First-principles data

* K3YF6 (space group P21/c): BLYP (remark: without LO-TO splitting) top optical phonon 436 cm-1
* monoclinic LiV3O8 (lithium trivanadate) (space group #11): MS2 (remark: without LO-TO splitting) top optical phonon 1058 cm-1
* zircon-type holmium phosphate: RPBE (remark: without LO-TO splitting) top optical phonon 994 cm-1; vs experiment: highest zone-centre phonon 1055 cm⁻¹ (295 K, micro-Raman)
* zircon-type lutetium orthovanadate: PET-OMat, harmonic, on a structure that the potential relaxed and DFT didn't (remark: without LO-TO splitting) top optical phonon 879 cm-1; vs experiment: highest zone-centre phonon 900 cm⁻¹ (single crystal, polarized micro-Raman spectroscopy)
* orthorhombic tantalum(V) nitride: PBE (remark: without LO-TO splitting) top optical phonon 865 cm-1; vs experiment: Ta3N5 (orthorhombic Ta3N5, Cmcm): highest zone-centre phonon 910 cm⁻¹ (film, 300 K, Raman spectroscopy)
* delafossite copper gallium oxide: HSE06+D3 (remark: without LO-TO splitting) top optical phonon 751 cm-1; vs experiment: highest zone-centre phonon 729 cm⁻¹ (rhombohedral delafossite, Raman spectroscopy)
* beta-triniobium octabromide: vdW-DF3-opt2 (remark: without LO-TO splitting) top optical phonon 305 cm-1; vs experiment: highest zone-centre phonon 310 cm⁻¹ (300 K, polarized Raman scattering)
* stibnite antimony trisulfide (space group #62): MS2 (remark: without LO-TO splitting) top optical phonon 342 cm-1
* chalcopyrite AgGaS2 (space group I-42d): r2SCAN, harmonic (remark: without LO-TO splitting) top optical phonon 359 cm-1; vs experiment: highest zone-centre phonon 368.3 cm⁻¹ (E(TO) mode)
* Td-tungsten ditelluride: PET-OMAD, harmonic, on a structure that the potential relaxed and DFT didn't (remark: without LO-TO splitting) top optical phonon 231 cm-1
* rhombohedral Sn4As3 (space group #166): r2SCAN+D3 (remark: without LO-TO splitting) top optical phonon 173 cm-1; vs experiment: Sn4As3 (R3m): highest zone-centre phonon 178 cm⁻¹ (single crystal, polarized Raman)
* Mn3O4 (space group I41/amd): PBE (remark: without LO-TO splitting) top optical phonon 584 cm-1; vs experiment: highest zone-centre phonon 660 cm⁻¹ (tetragonal spinel, single crystal, 300 K, Raman scattering)